First-principles data

Compound & Space group & Case & Functional & Remark & Highest optical phonon frequency at Γ [cm⁻¹] & experiment \\
\hline
lead(II) titanate & Amm2, #38 & (001) biaxial strain, ε = -0.75% & PBE & without LO-TO splitting & 602 & unstrained PbTiO3 (tetragonal perovskite, P4mm): highest zone-centre phonon 626.8 cm⁻¹ (ceramic, 300 K, unpolarised Raman) \\
ordered Mg$_{0.75}$Hg$_{0.25}$O & Cmmm, #65 & (100) biaxial strain, ε = -2.25% & PBE & without LO-TO splitting & 572 & - \\
ordered Mg$_{0.5}$Hg$_{0.5}$S & R3m, #160 & - & rev-vdW-DF2 & without LO-TO splitting & 345 & - \\
zirconium(IV) selenide & - & ultrathin sheet, uniaxial ε = +1.2% along the shortest lattice translation & GFN1-xTB (tight binding) & without LO-TO splitting & 205 & - \\
AlB2-type tantalum diboride & P6/mmm, #191 & - & PBE & without LO-TO splitting & 804 & - \\
LaAlInN$_{3}$ & P3m1, #156 & at the lattice parameters of YAlInN$_{3}$ & PBEsol & without LO-TO splitting & 627 & - \\
titanium orthosilicate & Cmmm, #65 & at the lattice parameters of SnSiO$_{4}$ & LDA & without LO-TO splitting & 769 & - \\
BeZnSeTe & P3m1 & - & optB88-vdW & doubtful; without LO-TO splitting & 666 & - \\